Simulation summary

DFT-PBEsol run on orthorhombic Ga4InCu3Y2 in #21, tin-on-gallium substitution (SnGa) (site 1 of 3), substitution level 1/12 finished: substitution energy = 0.3 eV
DFT-r2SCAN run on tetragonal Cu4AgLi3Ba4As8 in #121 finished: volume = 21 Å³ per atom
DFT-HSE06 run on rhombohedral Ag6TeO6 in #148 finished: computed band gap = 1.2 eV
DFT-PBEsol run on tetragonal Ga3CuBa2Ge4 in #115 finished: ΔE_f = -0.4 eV atom⁻¹
DFT-r2SCAN run on trigonal Ru3HfSc2 in #164, nickel-on-ruthenium substitution (NiRu) (next to 1 Hf and 7 Sc), substitution level 1/18 finished: DOS within ~0.4 eV of E_F = 0.543 states/eV per atom
DFT-r2SCAN run on Mo3CAs in Cmcm finished: DOS within ~0.4 eV of E_F = 0.698 states/eV per atom
rVV10 run on trigonal V2Hf3Se9Te in #156, neutral hafnium-on-vanadium antisite (Hf_{V}) (next to 3 Se and 3 Te), simulation box of 45 atoms finished: average outward breathing displacement of the defect's nearest neighbours = 0.112 angstrom, largest displacement of a host atom = 0.127 angstrom
DFT-HSE06 run on Sr4Se3Te in I4/mmm finished: volume = 33 Å³ per atom
DFT-HSE06 run on orthorhombic PbO2 in #62 (remark: doubtful) finished: computed band gap = 0.5 eV [experiment: PbO2 (β, P42/mnm): optical gap 1.7 eV]
DFT-HSE06 run on rhombohedral BiCuRb2Cs3Sb in #160 finished: ρ = 4.563 g cm⁻³, ⟨d_NN⟩ = 3.345 angstrom, a = 6.413 angstrom, c-axis lattice parameter = 29.55 angstrom, average distance between each Sb atom and its closest neighbour = 2.513 angstrom, average distance between each Bi atom and its closest neighbour = 2.608 angstrom
HSEsol run on tetragonal Pt2GdSi2 in #129, (100)-oriented surface, slab thickness = 8.3 Å finished: total magnetic moment per atom = 1.4 Bohr magnetons per atom
HSE12 run on Ba2AlSiP in P21/m, (010) surface, 4.3 Å film finished: computed band gap = 0.9 eV
PBEsol+DMFT run on rhombohedral SrB2MnO6 in #148, neutral oxygen vacancy (VO), simulation box of 40 atoms finished: largest paramagnetic-state d-shell local moment at long times = 3.905 μ_B, largest instantaneous d-electron local moment = 3.989 μ_B
PBEsol+U run on trigonal KRbTeF6 in #143 finished: computed widest DOS gap near the Fermi level E_F = 4.124 eV, computed HOMO-LUMO gap = 4.124 eV
SG4 run on PtAu in P4/nmm, neutral N interstitial, 36-atom cell finished: DOS within ~0.4 eV of E_F = 0.764 states/eV per atom
SOGGA run on rhombohedral Cd4NaAs3 in #166, (11-20)-oriented surface, slab thickness = 6.7 Å finished: work function = 4.5 eV
HSE06+D3(BJ) run on Al3GaS4I4 in Cm finished: ΔE_f = -1.1 eV atom⁻¹
DFT-PBEsol run on rhombohedral NiCo2Fe2 in #160, (11-20)-oriented surface, slab thickness = 7.4 Å finished: work function = 4.3 eV
DFT-PBEsol run on monoclinic IrYO4 in #14, (001)-oriented surface, slab thickness = 7.2 Å finished: surface energy per unit area = 1.3 J m⁻²
DFT-r2SCAN run on monoclinic B3NPAs in #8, (010)-oriented surface, slab thickness = 8.9 Å finished: surface energy per unit area = -0.3 J m⁻²
DFT-HSE06 run on orthorhombic ZrP2O7 in #58, (001)-oriented surface, slab thickness = 8.2 Å finished: surface energy per unit area = 1.3 J m⁻²
DFT (LDA) run on trigonal W3TaSe7Te in #156, molybdenum-on-tungsten substitution (MoW) (site 1 of 3), 16.7% Mo doping finished: net spin magnetisation per cell = 0.001 μ_B, largest on-site spin moment = 0.001 μ_B
r2SCAN+D3(BJ) run on monoclinic VTi2HfSe8 in #10, two-dimensional crystal, thickness 1 layer finished: work function = 5.7 eV
DFT-HSE06 run on tetragonal GaRh4Ir2Mo in #123 finished: ΔE_f = -0.4 eV atom⁻¹
MS0 run on monoclinic Sn2SrCs2Se4 in #12, neutral selenium vacancy (VSe) (3-fold site), pure-element reservoirs, 27-atom supercell (remark: doubtful: it includes the strain energy of another functional's geometry) finished: energy of formation = 2.5 eV
DFT-HSE06 run on orthorhombic ordered Ga0.5Al0.5As0.25Sb0.75 in #25, germanium-on-gallium substitution (GeGa) (next to 2 As and 2 Sb), substitution level 1/8 finished: computed widest DOS gap near the Fermi level E_F = 0.358 eV, computed HOMO-LUMO gap = 0.000 eV
HISS run on rhombohedral AuRh4Ti3 in #166, (10-10)-oriented surface, slab thickness = 6.3 Å finished: computed band gap = 0.0 eV
B3LYP run on monoclinic ordered Cd0.5Zn0.5Se in #5 finished: computed widest DOS gap near the Fermi level E_F = 2.075 eV, computed HOMO-LUMO gap = 2.075 eV [experiment: Cd0.5Zn0.5Se (alloy, F-43m): band gap 2.1 eV (experimental value quoted from Adachi's 2009 compilation)]
r2SCAN+D4 run on orthorhombic ordered In0.5Ga0.5P0.25As0.75 in #42, neutral indium interstitial (In_{i}), simulation box of 32 atoms finished: computed HOMO-LUMO gap = 0.000 eV
MACE-MPA-0+D3(BJ) (machine-learned potential) run on rhombohedral InSbO3 in #148 finished: elastic modulus C44 = 8.40 GPa, Hill-averaged Poisson ratio = 0.282
PBEsol+DMFT run on monoclinic Cu5Ru in #6 finished: largest paramagnetic-state d-shell local moment at long times = 0.200 μ_B, largest instantaneous d-electron local moment = 1.516 μ_B, ratio of the quasiparticle effective mass to the band mass = 1.151
DFT-HSE06 run on orthorhombic ordered Ni2Ge0.5Si0.5 in #31 finished: DOS within ~0.4 eV of E_F = 0.274 states/eV per atom